Calculated properties

HfS$_{2}$ (P$\bar{3}$m1), constrained to the HfSe$_{2}$ lattice by DFT-LDA -> calculated energy band gap 1.1 eV; vs observed: unstrained HfS2 (1T octahedral layered, P-3m1): band gap 1.96 eV